Relaxed structures from a DFT study of BP (F-43m) with C on 3.12% of the P sites (1.3×10²¹ cm⁻³); periodic array of neutral dopants, at the undoped r2SCAN lattice

They can include metastable forms, forms that only their symmetry keeps from distorting, and reference structures, such as a clean host or a free molecule. Many lattices were held, and may come from another functional.

A doped cell (32 B, 1 C and 31 P atoms), relaxed in r2SCAN on the undoped crystal's lattice:
64
Lattice="9.0723 0 0 0 9.0723 0 0 0 9.0723" pbc="T T T"
B 0 0 0.006
B 4.551 0.004 0.02
B 2.25 2.268 0.02
B 6.801 2.272 0.006
B 4.535 4.538 0.004
B 9.069 4.522 0.02
B 2.266 6.807 0.004
B 6.805 6.823 0.02
P 3.397 3.401 1.14
P 1.13 5.669 1.14
P 5.672 5.676 1.14
P 3.404 7.943 1.14
P 1.097 1.133 1.173
P 5.705 1.139 1.173
P 7.934 3.368 1.173
P 7.94 7.976 1.173
B 2.263 0 2.269
B 4.538 2.272 2.269
B 2.251 4.522 2.274
B 6.801 4.535 2.269
B 0 6.809 2.269
B 4.551 6.822 2.274
B 6.944 0.143 2.412
B 8.931 2.129 2.412
P 3.401 1.136 3.405
C 7.937 1.136 3.405
P 1.097 3.368 3.408
P 5.704 3.369 3.403
P 3.401 5.672 3.406
P 7.937 5.672 3.405
P 1.097 7.976 3.402
P 5.705 7.976 3.408
B 8.931 0.142 4.399
B 6.943 2.13 4.399
B 4.538 0 4.541
B 2.264 2.272 4.541
B 0.001 4.535 4.541
B 4.551 4.522 4.538
B 2.25 6.823 4.538
B 6.801 6.809 4.541
P 1.097 1.139 5.638
P 5.704 1.133 5.638
P 7.939 3.369 5.638
P 7.934 7.976 5.638
P 3.404 3.401 5.671
P 1.129 5.676 5.671
P 5.671 5.669 5.671
P 3.397 7.944 5.671
B 2.251 0.004 6.792
B 6.801 0 6.804
B 0.001 2.272 6.804
B 4.551 2.268 6.792
B 2.266 4.538 6.807
B 6.805 4.522 6.792
B 4.535 6.807 6.807
B 9.069 6.822 6.792
P 3.401 1.136 7.942
P 7.937 1.136 7.941
P 1.13 3.401 7.945
P 5.672 3.401 7.938
P 3.4 5.672 7.942
P 7.937 5.672 7.942
P 1.13 7.943 7.938
P 5.671 7.943 7.945
